DFT results

Pb2VO2(SeO3)2Cl (#4) / vdW-DF2 / formation energy per atom: -1.54 eV per atom
B2 YMg (Pm-3m) / LAK / elastic modulus C33: 65.1 GPa / elastic modulus C44: 49.2 GPa / elastic modulus C66: 49.2 GPa; vs observed: C44 = 39 GPa
Mg2GeSe4 (Pnma), on the r2SCAN structure / G0W0@PBE / theoretical minimum vertical gap between the valence and conduction bands: 2.92 eV; vs observed: band gap = 2.02 eV (orthorhombic, single crystal)
RhGa3 (#136) / LAK / cell volume per atom: 18.2 A^3/atom; vs observed: RhGa3 (Cmc21): volume = 15.56 Å³/atom (diffraction)
K2Mn(SO4)2·2H2O (#2) / revPBE (remark: it relaxed far from the starting structure) / Mn spin magnetic moment ms: 4.21 μ_B
K3Ta2AsSe11 (#9) / r2SCAN-L / formation energy per atom: -0.82 eV per atom
Sm2Mn3Sb4S12 (#12) / BEEF-vdW (remark: 4f levels left out) / theoretical band gap: 1.12 eV; vs observed: optical gap = 1.5 eV
layered LiVO2 / PBE+U / formation energy per atom: -2.44 eV per atom
M-type hexaferrite PbFe12O19 / r2SCAN+D4 / theoretical minimum vertical gap between the valence and conduction bands: 1.24 eV
gray As / LDA / K0: 62 GPa; vs observed: bulk modulus = 59 GPa
YbFe2O4 (#166) / LDA / P-wave velocity: 5.43 km s⁻¹ / transverse acoustic velocity: 2.52 km s⁻¹ / Debye temperature TD: 373 K
hexagonal CrH (#194) / r2SCAN0 / a: 2.939 angstrom / unit-cell parameter c: 4.805 angstrom; vs observed: a = 2.727 Å (hcp)
LiMnPO4 (Pnma) / HSEsol / a: 10.350 angstrom / b-axis length: 6.044 angstrom / unit-cell parameter c: 4.692 angstrom; vs observed: a = 10.46, b = 6.1, c = 4.744 Å (diffraction, on the paper's own axes)
CaZn2N2 (#164) / optB86b-vdW / a: 3.446 angstrom / unit-cell parameter c: 5.979 angstrom; vs observed: a = 3.464, c = 6.01 Å (powder X-ray diffraction)
W5B21 (P63/m), on the r2SCAN structure / RPA / K0: 289 GPa
SrGa2S4 (#70), on the r2SCAN structure / G0W0@r2SCAN, plus r2SCAN's shift by spin-orbit coupling / theoretical band gap: 4.65 eV; vs observed: band gap = 4.4 eV (orthorhombic)